Computed values

rhombohedral B2BaO6Sn [R-3], vanadium-for-Sn substitution, 1 in 4 by HSE06 hybrid DFT (remark: doubtful: it includes the strain energy of another functional's geometry) -> substitution energy -2.28 eV
monoclinic ordered GaAs0.4Sb0.6 [Cm], neutral As vacancy (V_As) (site 1 of 2), 30-atom cell by HSE06 hybrid DFT -> computed widest gap near the Fermi level 0.276 eV, computed gap between filled and empty levels 0.000 eV
tetragonal intermetallic Rh8Sn [I4/mmm], (100)-oriented surface, 8.1 Å film by r2SCAN meta-GGA -> computed band gap 0.00 eV
monoclinic CuMnSeTe [Cm], neutral Se vacancy (V_Se), 32-atom cell by SOGGA -> density of states within about 0.4 eV of the Fermi level 0.543 states/eV per atom, spin polarisation near the Fermi level 0.85 %, net spin moment of the cell 0.549 μB, largest spin moment on one atom 4.079 μB
monoclinic strontium zinc oxide (Sr2ZnO3) [C2/c] by r2SCAN meta-GGA -> computed band gap 3.14 eV
rhombohedral F3HMg8N4 [R-3m] by WC (remark: doubtful: it includes the strain energy of another functional's geometry) -> energy of mixing from Mg2NF and Mg2NH in the Fd-3m structure 2.572 meV/atom
tetragonal intermetallic SrCo2Ga2 [I4/mmm] by DFT (PBEsol) -> elastic constant C33 84.20 GPa, elastic constant C44 37.49 GPa, Poisson's ratio (Hill average) 0.274, longitudinal speed of sound in a polycrystal 4.308 km/s, transverse speed of sound in a polycrystal 2.405 km/s, elastic Debye temperature 308.1 K
Pb2CdSeTe2 [Imm2], (100) surface, 8.7 Å film by HSE06 hybrid DFT -> computed smallest direct gap 1.596 eV
monoclinic O5SiW [C2/c], Sb-for-Si substitution (Sb_Si), 1 in 4 by DFT-LDA -> net spin moment of the cell 0.998 μB, largest spin moment on one atom 0.153 μB
Ti4FeNi [P4/mmm], (101) surface, 11.3 Å film by r2SCAN meta-GGA -> surface energy 2.46 J/m²
monoclinic tungsten indium oxide (WInO4) [P21/c] by PET-OMAD-S (machine-learned potential) (remark: without LO-TO splitting) -> top optical phonon 781 cm⁻¹
RhSb, (001) film, about 10 Å thick, with As for the outermost Sb by DFT-LDA -> work function 5.08 eV
orthorhombic intermetallic Ba5ZnCd5 [Amm2] by HSEsol+SOC (remark: doubtful: it includes the strain energy of another functional's geometry) -> energy of mixing from Ba5Zn6 and Ba5Cd6 in the P-6m2 structure 2.836 meV/atom
triclinic lead tin selenide (Pb3SnSe4) [P-1], neutral Sn vacancy (V_Sn), 32-atom cell by r2SCAN meta-GGA -> mean outward shift of the defect site's first shell of neighbours 0.110 Å, largest shift of a host atom 0.160 Å
Y4RuIr2 [R-3m] by HSE12s -> density of states within about 0.4 eV of the Fermi level 0.476 states/eV per atom
cubic hafnium zinc nitride (Hf3Zn3N) [Fd-3m], Sr-for-Hf substitution (Sr_Hf), 1 in 12 by r2SCAN+SOC (remark: doubtful: it includes the strain energy of another functional's geometry) -> substitution energy 2.45 eV
orthorhombic GeSc3Te2 [Fddd], (001)-oriented surface, 6.0 Å film by r2SCAN+SOC -> density of states within about 0.2 eV of the Fermi level 0.546 states/eV per atom
tetragonal intermetallic Ta2Co3Ni3Al4 [I4/mmm] by DFT (PBEsol) -> energy of mixing from TaCo3Al2 and TaNi3Al2 in the P4/mmm structure 9.472 meV/atom
pyrite-type PdN2 [Pa-3] by r2SCAN meta-GGA (remark: doubtful: the k-mesh, or the interpolation on it, may be too coarse) -> lattice constant a 5.050 Å
Mg2HgZn5S8 [P3m1], neutral Zn vacancy (site 3 of 5), 64-atom cell by vdW-DF (remark: doubtful: the moment doesn't fit the electron count, so bands are partly filled on this k-mesh) -> net spin moment of the cell 1.762 μB, largest spin moment on one atom 0.379 μB
monoclinic Sb2Te5 [C2/m], isolated sheet, 1 layer by HSE06+D3(BJ) -> electron affinity 4.18 eV
orthorhombic AsLi2NaO4 [Pmn21], (110)-oriented surface, 8.4 Å film by HSE06 hybrid DFT -> electron affinity 0.92 eV
orthorhombic FeNS [Pmn21] by DFT-LDA (remark: doubtful: it includes the strain energy of another functional's geometry) -> energy of mixing from FeN2 and FeS2 in the Pnnm structure 158.8 meV/atom
NbVCo2 [P4/mmm] by DFT (PBEsol) -> energy of formation -0.15 eV per atom
hexagonal molybdenum telluride (MoTe2) [P63mc], isolated sheet, 2 layers by DFT-LDA -> electron affinity 4.05 eV [measured: MoTe2 (P63/mmc): electron affinity = 4.14 eV (film, 5.6 nm, UPS valence edge combined with the Tauc gap)]
monoclinic silver zinc indium sulfide (Ag2ZnIn2S5) [Cm] by r2SCAN meta-GGA -> shortest distance between two atoms 2.281 Å
monoclinic GeHfO8Sn2 [Cm], neutral Hf interstitial (Hf_i), 36-atom cell by r2SCAN+rVV10 (remark: doubtful) -> computed widest gap near the Fermi level 1.845 eV
tetragonal intermetallic PtMn [P4/mmm], Sn-for-Pt substitution (Sn_Pt), 1 in 16 by HSE12s -> net spin moment of the cell 0.000 μB
Mo3Se3I [R-3], neutral Mo interstitial, 28-atom cell by HSE06 hybrid DFT (remark: doubtful: the average over energy may be far from the value at the Fermi level itself, and can even change the other way) -> density of states within about 0.4 eV of the Fermi level 0.153 states/eV per atom
monoclinic yttrium scandium indium nitride (YScIn4N6) [C2/m] by PET-MAD-S 1.6 (machine-learned potential) -> volume 12.7 Å³ per atom
YFeF6 [Fm-3m], (001) surface, 4.1 Å film by HISS -> ionization potential 9.36 eV
monoclinic Ag2GeIn2Se6 [Cc], vanadium-for-Ge substitution, 1 in 4 by PET-OMat-S (machine-learned potential) -> substitution energy -0.52 eV